{"compound": "Po1 S1 Sr2", "space_group": "#123", "method": "r2SCAN", "volume [A^3/atom]": 34.3}
{"compound": "S5 Se1 Sn4", "space_group": "#6", "method": "r²SCAN+rVV10", "average DOS within approximately ±0.4 eV of the Fermi level [states/eV per atom]": 0.315, "ω_max(Γ) of the simulation cell [cm^-1]": 286.1, "alloy formation enthalpy from the R-3m parent compounds Sn2Se3 and Sn2S3 [meV/atom]": -0.780}
{"compound": "Mg1 N4 Si1 Y2", "space_group": "#121", "method": "MACE-MPA-0 (machine-learned potential)", "bulk modulus B [GPa]": 118}
{"compound": "chalcopyrite cadmium tin arsenide", "space_group": "#122", "system": "-1.5% biaxial strain in the (100) plane", "method": "SG4", "remark": "without LO-TO splitting", "highest optical phonon frequency at Γ [cm^-1]": 229}
{"compound": "Hf1 Mo1 S2 Te2", "space_group": "#164", "method": "LDA", "average DOS within approximately ±0.2 eV of the Fermi level [states/eV per atom]": 0.806, "largest single-site spin moment (m_max) [Bohr magnetons]": 0.000}
{"compound": "Ag1 Cu1 Hg1 Pb1 Se4", "space_group": "#82", "method": "PET-OMAD-S (machine-learned potential)", "remark": "without LO-TO splitting", "highest optical phonon frequency at Γ [cm^-1]": 193}
{"compound": "Ga1 In3 S1 Se3", "space_group": "#8", "method": "r²SCAN0", "theoretical smallest direct gap [eV]": 2.204}
{"compound": "TiRuGe", "space_group": "P-6m2", "method": "SevenNet-l3i5 (machine-learned potential)", "remark": "without LO-TO splitting", "highest optical phonon frequency at Γ [cm^-1]": 211}
{"compound": "H2 Se1 Zr1", "space_group": "#160", "method": "TASK", "hole effective mass m_h* harmonically averaged over directions [m0]": 1.744}
{"compound": "Cd3 Se1 Te3 Zn1", "space_group": "#160", "system": "-0.75% biaxial strain in the (10-10) plane", "method": "LDA", "theoretical energy band gap [eV]": 0.19}
{"compound": "Al1 Ba1 In1 Te4", "space_group": "#125", "method": "PBEsol", "volume [A^3/atom]": 36.0}
{"compound": "F5 Hg1 K2", "space_group": "#123", "method": "r²SCAN+SOC", "average DOS within approximately ±0.2 eV of the Fermi level [states/eV per atom]": 0.630}
{"compound": "YHfAu4", "space_group": "P4/mmm", "method": "r2SCAN", "volume [A^3/atom]": 19.5}
{"compound": "S1 Se1 Te2 Zr2", "space_group": "#156", "method": "LDA", "volume [A^3/atom]": 25.0}
{"compound": "Al1 In1 N4 Sc2", "space_group": "#65", "method": "rMS-RPBEl", "conduction-band effective mass [m0]": 0.26}
{"compound": "strontium metaniobate (SrNb2O6)", "space_group": "#12", "method": "MGGAC", "conduction-band effective mass [m0]": 1.18}
{"compound": "Ga1 Y3 Zn2", "space_group": "#123", "method": "r2SCAN", "basal-plane resistivity due to electron-phonon scattering at 300 K [uOhm cm]": 44.48, "phonon-limited electrical resistivity ρ_c at 300 K [uOhm cm]": 49.10, "electron-phonon coupling parameter": 0.477, "mean free path l_e of conduction electrons at 300 K [nm]": 4.343}
{"compound": "ZrTaSi", "space_group": "P4/nmm", "method": "PET-OMAD-S (machine-learned potential)", "volume [A^3/atom]": 17.8}
{"compound": "rhombohedral arsenic tritelluride", "system": "-0.8% biaxial strain in the (0001) plane", "method": "rVV10", "remark": "doubtful: the gap is so narrow that the bands may be crossed or inverted", "theoretical smallest direct gap [eV]": 0.133, "experimental value": "unstrained As2Te3 (C2/m): band gap = 1.0 eV (298 K)"}
{"compound": "Co3 N1 Pt1", "space_group": "#221", "system": "+2% biaxial strain in the (001) plane, other dimensions held", "method": "r²SCAN+rVV10", "magnetic moment [Bohr magnetons per atom]": 1.13}
{"compound": "platinum diselenide (PtSe2)", "space_group": "#227", "method": "MS-B86bl", "volume [A^3/atom]": 24.4, "experimental value": "PtSe2 (P-3m1): volume = 20.18 Å³/atom (diffraction)"}
{"compound": "Al1 Mo1 Nb1 Ti3", "space_group": "#139", "method": "r2SCAN", "crystal density [g/cm³]": 6.025, "mean distance to the closest neighbouring atom [angstrom]": 2.746, "lattice parameter a [angstrom]": 4.623, "cell parameter along the c axis [angstrom]": 18.54, "average distance from the Nb site to its 14 nearest neighbors [angstrom]": 2.957}
{"compound": "Al4 In1 Sb5", "space_group": "#8", "system": "on the lattice of GaAl4Sb5", "method": "PBEsol", "theoretical smallest direct gap [eV]": 1.292}
{"compound": "I4 Li1 Rb2 Tl1", "space_group": "#10", "method": "HSE06", "remark": "doubtful: two programs disagree under PBEsol", "frequency of the lowest Γ-point optical mode (negative values denote imaginary frequencies) [cm^-1]": -121.0}